Simulation summary

According to DFT-r2SCAN, Cu₇P₁₂S₉Cl₇ (P6₃mc, #186) has a mean electron effective mass of 3.00 electron masses. According to r2SCAN+rVV10, the lanthanum scandium antimonide LaSc₅Sb₆ (C2/m, #12) has an absorption of a small sphere in water (400 to 700 nm) of 13 μm²/μm³ and an absorption of a small sphere in water (700 to 1350 nm) of 4.5 μm²/μm³. According to DFT-r2SCAN, InTa(PO₄)₂(SO₄) (Cc, #9) has a mean Bader basin volume (In) of 11.4 Å³, a mean Bader basin volume (Ta) of 9.1 Å³, a mean Bader basin volume (P) of 2.8 Å³, a mean Bader basin volume (S) of 3.4 Å³ and a mean Bader basin volume (O) of 16.4 Å³. According to DFT-r2SCAN, the tantalum niobium germanide Ta₂NbGe (Cmcm, #63) has a plasma frequency of 3.55 eV, a rms Fermi velocity of 4.25 ×10⁵ m/s, a resistivity times mean free path of 17.5 ×10⁻¹⁶ Ω m², a lowest plasma frequency of 3.25 eV, a highest plasma frequency of 3.76 eV and a resistivity times mean free path along best axis of 15.0 ×10⁻¹⁶ Ω m². According to DFT-r2SCAN, the copper antimonide Cu₈Sb (I4/mmm, #139) has a volume of 12.7 Å³ per atom. According to r2SCAN+rVV10, C₁₄H₂₂I₂N₂O₄PtS₂ (P1̄, #2) has a volume of 11.3 Å³ per atom. Experimentally, C14H22I2N2O4PtS2 (P-1) has a volume of 11.92 Å³/atom (293 K, diffraction). According to DFT-r2SCAN, the lanthanum platinum tin silicide LaPtSnSi (P2₁/m, #11) has a field gradient Vzz (La) of 4.12 ×10²¹ V/m², a field gradient's asymmetry (La) of 0.71, a quadrupole coupling size (La) of 20.5 MHz, a highest NQR line (La) of 4.16 MHz, a field gradient Vzz (Sn) of -9.53 ×10²¹ V/m² and a field gradient's asymmetry (Sn) of 0.52. At the DFT-r2SCAN level, the vanadium ruthenium silicide V₄Ru₅Si (P4/mmm, #123) shows a plasma frequency of 4.22 eV, a rms Fermi velocity of 3.26 ×10⁵ m/s, a resistivity times mean free path of 10.4 ×10⁻¹⁶ Ω m², a lowest plasma frequency of 2.50 eV, a highest plasma frequency of 4.86 eV and a resistivity times mean free path along best axis of 8.10 ×10⁻¹⁶ Ω m². At the DFT-r2SCAN level, the cesium actinium manganese selenide CsAcMnSe₃ (Cmcm, #63) shows a mean spins with what they induce (Mn) of 4.94 μB. According to r2SCAN+rVV10, Y₈GeP₃Te₄ (R3̄m, #166) has a wavelength (dip in reflectance) of 520 nm and a reflectance (dip in reflectance) of 27 %. According to r2SCAN+rVV10, K₂NaBAs₂ (C2/m, #12) has an energy above hull of 29 meV/atom, a cohesive energy of 3.04 eV/atom and a density of 2.54 g/cm³. At the DFT-r2SCAN level, the Pd-Ag-Zn compound Pd₄AgZn₃ (Pmmm, #47) shows a nearest neighbours (Pd–Zn) of 2.57 Å and a nearest neighbours (Pd–Ag) of 2.68 Å. At the r2SCAN+U level, PuVF6 (C2/m) shows an energy above hull of 94 meV/atom and a density of 4.79 g/cm³. According to DFT-r2SCAN, the platinum indium germanide PtIn₆Ge₂ (P6̄2m, #189) has an electrons per atom (filled shells, Pt 5d) of 9.0, a band centre from the Fermi level (filled shells, Pt 5d) of -3.74 eV, an electrons per atom (filled shells, In 5s) of 1.2, a band centre from the Fermi level (filled shells, In 5s) of -4.93 eV, an electrons per atom (filled shells, In 5p) of 1.7 and a band centre from the Fermi level (filled shells, In 5p) of -4.26 eV. According to r2SCAN+rVV10, the barium indium tantalum sulfide Ba₂InTaS₆ (P2₁/c, #14) has a volume of 24.2 Å³ per atom. According to DFT-r2SCAN, the Ca-Ir-Ga compound CaIr₃Ga₄ (P4/mmm, #123) has a mean Bader charge (Ca) of 1.46 e, a mean Bader charge (Ir) of -1.31 e and a mean Bader charge (Ga) of 0.62 e. At the DFT-r2SCAN level, Cs4KPu3O12 (Immm) shows an effective density of valence states at 300 K of 2.8e+20 per cm³, a distance to the next valence band of its spin of 0.01 eV and a distance to the valence top of the other spin of 0.83 eV. According to r2SCAN+rVV10, InPu2Br6 (P-31m) has an energy above hull of 94 meV/atom, a cohesive energy of 3.73 eV/atom, a density of 5.36 g/cm³ and a formation energy with spin-orbit coupling of -1.575 eV/atom. According to DFT-r2SCAN, the Ba-Pd-Cu compound Ba₂Pd₃Cu (R3̄m, #166) has an electrons per atom (filled shells, Ba 5p) of 5.9, a band centre from the Fermi level (filled shells, Ba 5p) of -14.05 eV, an electrons per atom (filled shells, Pd 4d) of 9.6, a band centre from the Fermi level (filled shells, Pd 4d) of -2.94 eV, an electrons per atom (filled shells, Cu 3d) of 9.8 and a band centre from the Fermi level (filled shells, Cu 3d) of -2.75 eV. At the DFT-r2SCAN level, the Sr-Ca-Zn-In compound SrCa₂Zn₂In₂ (R3̄m, #166) shows a resistivity times mean free path along worst axis of 51.3 ×10⁻¹⁶ Ω m². According to DFT-r2SCAN, CuSnSbS4 (Imma) (remark: metallic, and in good metals electrons carry most of the heat) has a bulk over shear modulus of 2.68, a longitudinal sound speed of 4.75 km/s, a transverse sound speed of 2.37 km/s, a mean sound speed of 2.66 km/s, a Debye temperature of 283 K and a minimum lattice thermal conductivity of 0.68 W/(m K). According to DFT-r2SCAN, the Ba-Mn-Ga compound BaMnGa₃ (Pm3̄m, #221) has a volume of 22.4 Å³ per atom. According to DFT-r2SCAN, the Ti-Pt-Zn compound Ti₂PtZn (I4/mmm, #139) has a plasma frequency of 5.31 eV, a rms Fermi velocity of 4.85 ×10⁵ m/s, a resistivity times mean free path of 8.99 ×10⁻¹⁶ Ω m², a lowest plasma frequency of 5.22 eV, a highest plasma frequency of 5.50 eV and a resistivity times mean free path along best axis of 8.59 ×10⁻¹⁶ Ω m². At the r2SCAN+rVV10 level, Rb3Au3Bi2 (R-3m) shows a volume of 33.0 Å³ per atom. According to DFT-r2SCAN, the lanthanum rhodium platinum germanide La₂RhPtGe₄ (Amm2, #38) has a formation energy of -0.97 eV per atom. According to DFT-r2SCAN, the Cr-Al compound CrAl₁₀ (Fd3̄m, #227) has a states at the Fermi level per eV per atom of its element (Cr 3d) of 0.99 and a states at the Fermi level per eV per atom of its element (Al 3p) of 0.21. According to r2SCAN+rVV10 shifted to the HSE06 gap, Ba2MnPuS5 (Cmc21) has a calculated onset above band gap of 0.05 eV, an onset of direct absorption at 10 per μm of 1.70 eV, a direct absorption at 589 nm of 3.9 per μm and an efficiency of an ideal solar cell 0.5 μm thick by direct absorption of 31.2 %. At the DFT-HSE06 level, Na3Sr2WO6 (C2/m) shows a sizes of the largest moments within atomic spheres (W) of 0.42 μB. At the DFT-r2SCAN level, the Mg-Pd-Pt compound Mg₄PdPt₃ (R3̄m, #166) shows an absorption of a small sphere in water (400 to 700 nm) of 22 μm²/μm³ and an absorption of a small sphere in water (700 to 1350 nm) of 3.7 μm²/μm³. According to DFT-r2SCAN, the Sc-Pd-Ag compound Sc₃PdAg₂ (P4/mmm, #123) has a resistivity times mean free path along worst axis of 12.4 ×10⁻¹⁶ Ω m². According to DFT-r2SCAN, the calcium tantalum oxide Ca₄Ta₂O₉ (P6₃/m, #176) has an energy above hull of 34 meV/atom, a cohesive energy of 6.63 eV/atom, a density of 5.32 g/cm³ and a formation energy with spin-orbit coupling of -3.307 eV/atom. At the r2SCAN+U level, the cobalt indium tin oxide CoIn₂SnO₆ (R3, #146) shows an electrons per atom (filled shells, Co 3d) of 7.2, a band centre from the valence band top (filled shells, Co 3d) of -2.33 eV, an electrons per atom (filled shells, In 5s) of 0.6, a band centre from the valence band top (filled shells, In 5s) of -5.33 eV, an electrons per atom (filled shells, In 5p) of 0.7 and a band centre from the valence band top (filled shells, In 5p) of -3.66 eV.